cubic TaAs in F-43m
functional: MACE-MPA-0 (machine-learned potential)
formation energy: 0.51 eV/atom

monoclinic SrAl6HfO12 in C2, +0.75% (001) biaxial strain
functional: PBE
mean electron effective mass: 0.62 m_e

trigonal ScAlBN3 in P3m1
functional: PBEsol
computed band gap: 2.66 eV

rhombohedral TlInV2O6 in R-3, ordered, space group R-3, 0% unlike pairs
functional: MS2
remark: doubtful: it includes the strain energy of another functional's geometry
energy relative to the R3 order: 14.51 meV/atom

hexagonal ScN in P63mc, at the lattice parameters of InN
functional: PBEsol
bulk modulus: 101 GPa
observed: ScN (Fm-3m): bulk modulus 221 GPa (powder, synchrotron XRD in a diamond anvil cell to 53.9 GPa)

monoclinic ordered Hf0.5Ti0.5O2 in C2/m, under +4.5% shear between [010] and [001]
functional: PBE
remark: doubtful: the cells may differ in a second way, such as a distortion that only some of them made, so their differences needn't come from the stated change
mean distance to the nearest neighbour: 1.958 Å
shortest distance from Ti to its first shell of neighbours: 1.888 Å
longest distance from Ti to its first shell of neighbours: 2.178 Å

monoclinic SnZnSi2O6 in C2/c, +1.5% (100) biaxial strain
functional: r2SCAN
energy relative to the unstrained cell: 1.911 meV/atom
mean in-plane stress, positive in tension: 1.753 GPa

InGa2As3 in Pm, Pm order with 50% unlike pairs
functional: LDA
remark: doubtful: it includes the strain energy of another functional's geometry
formation energy: -0.26 eV/atom